Computed values

C19H14F6N2 (space group P-1, no. 2) by rVV10 (remark: doubtful: the cell isn't fully relaxed) → computed smallest direct gap 1.695 eV
Föppl-structure dilithium peroxide, -1.5% biaxial strain parallel to (10-10) by SCAN → computed band gap 3.1 eV [lab value: unstrained LiO (P63/mmc): optical gap 3.0 eV (powder, 295 K, UV/Vis diffuse reflectance)]